Computed values

r2SCANh gives α-PbO2-type GeO₂ a computed minimum direct band gap of 3.94 eV, a computed Eg^SOC of 3.94 eV, a crystallographic density Dx of 6.42 g/cm^3 and an energy relative to competing phases of 37 meV per atom. When GeO2 (rutile, P42/mnm) is measured, the band gap is 4.68 eV (10 K, optical absorption) and the band gap is 4.68 eV. When GeO2 (tetragonal, P42/mnm) is measured, the density is 6.24 g/cm³.
r2SCAN gives Li₃Ag₂Sc₃In₂O₁₀ in P-3m1, No. 164 a computed minimum direct band gap of 3.17 eV.